DFT results

| compound | symmetry | system | functional | remark | result | experiment |
|---|---|---|---|---|---|---|
| Hf3NbS8 | P-4m2 | - | vdW-DF-C09 | doubtful | density of states N(E) averaged over approximately EF ± 0.4 eV 0.310 states/eV per atom | - |
| TiB | Pnma | - | MS2 | - | density of states N(E) averaged over approximately EF ± 0.2 eV 0.448 states/eV per atom | - |
| SeS2 | C2 | under 4 GPa pressure | PBE+D3(BJ) | doubtful | mh* (harmonic average over directions) 0.325 m₀ | - |
| Mn3Ge | Pm-3m | - | r²SCAN | - | calculated E_gap 0.00 eV | Mn3Ge (phase not stated): band gap = 0 eV (a metal, no gap) |
| HfSiO4 | I-4m2 | biaxially strained by +1.5% in the (001) plane | LDA | without LO-TO splitting | highest optical phonon frequency at Γ 791 cm^-1 | unstrained HfSiO4 (I41/amd): highest zone-centre phonon = 1022 cm⁻¹ (powder, Raman spectroscopy) |
| MnCoNi2 | Pmm2 | - | MEAM (force field) | without LO-TO splitting | highest optical phonon frequency at Γ 304 cm^-1 | - |
| HfZrNi2Si4 | Pm | - | LDA | - | mean Ni-site bond distance (CN = 7) 2.424 Å | - |
| MgNi2O3 | P-3m1 | biaxially strained by -3% in the (0001) plane | GGA-PBEsol | - | (0001) out-of-plane strain 2.917 % | - |
| LaAg2 | P6/mmm | on the lattice of LaZn2 | LDA | without LO-TO splitting | highest optical phonon frequency at Γ 213 cm^-1 | - |
| Cu3Au-type Pd3Sn | - | - | GGA-PBE | - | Voigt–Reuss–Hill shear modulus 54.80 GPa; Young's modulus (Voigt–Reuss–Hill average) 146.5 GPa; elastic stiffness constant C11 204.0 GPa; elastic stiffness constant C12 122.7 GPa; elastic stiffness constant C44 66.93 GPa; Voigt-Reuss-Hill Poisson ratio ν_VRH 0.337 | - |
| NiFe | Pm-3m | - | GGA-PBE | - | net spin moment 1.73 μ_B/atom | Fe0.5Ni0.5 (alloy, Fm-3m): saturation moment per atom = 1.56 μB (single crystal, 300 K, disordered, volume magnetization) |
| GaB2N2P | P3m1 | - | GGA-PBEsol | - | a 3.005 Å; length of lattice vector c 7.426 Å; density 4.297 g/cm^3; mean distance to the closest neighbouring atom 1.748 Å | - |
| CaY2Ta2O9 | I4/mmm | at 4 GPa | mBJ | - | calculated Eg^dir 3.784 eV | - |
| Ru2FeSi | Fm-3m | - | SevenNet-l3i5 (machine-learned potential) | - | lowest q = 0 optical phonon frequency ν_opt (minus sign if imaginary) 150.3 cm^-1 | - |
| LaZnSbO | P4/nmm | - | r²SCAN | - | elastic stiffness constant C33 84.13 GPa; elastic stiffness constant C44 2.57 GPa; Voigt-Reuss-Hill Poisson ratio ν_VRH 0.389; longitudinal wave speed cL in a polycrystal 3.629 km/s; polycrystalline transverse sound velocity 1.550 km/s; Debye temperature from elastic wave velocities 187.7 K | - |
| PtCo3Si4 | Amm2 | biaxially strained by +1% in the (010) plane | MACE-MPA-0 (machine-learned potential) | - | strain energy 1.448 meV atom⁻¹; mean in-plane stress σ∥ (positive = tensile) 1.943 GPa | - |
| Au2SO4 | - | free-standing 2D crystal | PBE+D3(BJ)-ATM | - | IP 5.84 eV | - |
| KCuVN2 | P-4m2 | -1.5% biaxial (001) strain at constant perpendicular cell length | r²SCAN | doubtful | spin polarization near the Fermi level 87.63 %; maximum site-projected spin moment 1.097 Bohr magnetons | - |
| HAlO2 | - | free-standing 2D crystal, uniaxially strained in-plane by +2.4%, normal to a shortest lattice vector, remaining dimensions unchanged | HSEsol | doubtful: the run may have ended in a false, metastable or unconverged electronic or spin state | EA 1.17 eV | - |
| NaTa3O8 | Pmmn | -2.4% uniaxial deformation along [010] | SevenNet-0+D3(BJ) (machine-learned potential) | - | average volume per atom 14.2 Å³ per atom | unstrained NaTa3O8 (Ibam): volume = 11.05 Å³/atom (diffraction) |
| MgCdZn2O4 | P3m1 | biaxially strained by -0.75% in the (0001) plane | HSE06@PBE | - | calculated E_gap 1.90 eV | - |
| CuCrO2 | C2/m | - | GGA-PBEsol | - | electron band mass 0.89 m₀ | - |
| TiSi5C6 | P3m1 | -0.5% uniaxial deformation along [11-20] | GFN1-xTB (tight binding) | - | calculated E_gap 0.42 eV | - |
| corundum-type In2O3 | R-3c | biaxially strained by +1% in the (0001) plane | HSE06@PBE | - | calculated Eg^dir 2.336 eV | unstrained In2O3 (cubic, Ia-3): band gap = 2.8 eV (direct) |
| SnSi2CGe2 | P3m1 | - | r²SCAN | doubtful | density of states N(E) averaged over approximately EF ± 0.4 eV 0.092 states/eV per atom | - |
| Pt2Ge | P63/mmc | - | PET-MAD-S 1.6 (machine-learned potential) | doubtful: it relaxed to a cell whose proportions differ from the given one's by over 8% | average volume per atom 15.3 Å³ per atom | - |
| BaMn2P2 | I4/mmm | - | MACE-MPA-0 (machine-learned potential) | - | average volume per atom 18.6 Å³ per atom | - |
| InGaSSe | - | free-standing 2D crystal, both in-plane lattice constants changed by +1.5% | r2SCAN+D4 | - | calculated E_gap 1.80 eV | - |
| GeBi2S2Te2 | I-4m2 | - | r²SCAN | doubtful: it includes the strain energy of another functional's geometry | heat of formation -0.08 eV atom⁻¹ | - |
| L12 AuAg3 | Pm-3m | - | AM05 | - | average volume per atom 16.7 Å³ per atom | - |
| anatase-type ZrO2 | I41/amd | +0.5% uniaxial deformation along [001] | LDA | - | calculated E_gap 3.89 eV | unstrained ZrO2 (phase not stated): band gap = 5.7 eV (approximate) |
| TiZrO4 | P-4m2 | - | SevenNet-0 (machine-learned potential) | - | average volume per atom 10.9 Å³ per atom | - |